Calculated properties

| Compound | Space group | System | experimental value | Theory | Remark | Result |
|---|---|---|---|---|---|---|
| monoclinic GeSi2O6 | C2 | +2% equibiaxial strain in (001) | - | PBE | - | elastic strain energy 2.088 meV atom⁻¹; average in-plane stress (σxx + σyy)/2 (tensile > 0) 1.463 GPa |
| tetragonal SnZn4SiO8 | I-4 | -0.5% equibiaxial strain in (110) | - | PBEsol | - | calculated energy band gap 1.76 eV |
| monoclinic Mo4S7Se | Cm | - | - | PBE | - | calculated smallest direct gap 1.380 eV |
| monoclinic PdIrGeSi | Pm | - | - | rev-vdW-DF2 | doubtful: it includes the strain energy of another functional's geometry | formation energy per atom -0.49 eV/atom |
| tetragonal Bi2Fe2Rb | I4/mmm | magnetic moments reversed on every other (110) plane | - | PW91 | - | magnetic moment per atom 0.00 Bohr magnetons per atom |
| TiSi2O6 | C222 | at 2 GPa | - | MACE-MPA-0 (machine-learned potential) | - | wavenumber of the lowest-lying optical phonon at the Brillouin zone centre (negative if imaginary) -82.22 cm⁻¹ |
| zinc-blende GaAs | F-43m | - | highest zone-centre phonon = 269 cm⁻¹ (far-infrared ellipsometry) | PET-OMAD-S+D3(BJ) (machine-learned potential) | without LO-TO splitting | highest Γ-point phonon frequency 267 cm⁻¹ |
| rhombohedral PdBa4O6 | R-3c | - | - | LAK | - | orientationally averaged effective hole mass (harmonic average) 1.484 mₑ |
| hexagonal zinc germanium nitride (ZnGeN2) | P-6m2 | - | - | rev-vdW-DF2 | - | a-axis lattice constant 3.298 Å; lattice parameter c 5.539 Å; theoretical density 5.282 g cm⁻³; average nearest-neighbour interatomic distance 1.904 Å |
| monoclinic AlGa2N3 | Cm | -0.75% equibiaxial strain in (001) | - | PBEsol | - | CBM effective mass 0.22 mₑ |
| tetragonal Zr2Ba2N3F3 | P4mm | (001) in-plane biaxial strain of -1.5%, no out-of-plane cell relaxation | - | PBE | - | average in-plane stress (σxx + σyy)/2 (tensile > 0) -3.545 GPa |
| tetragonal Rb5PBr2 | P4/mmm | - | - | PBEsol+D3(BJ) | - | CBM effective mass 0.24 mₑ |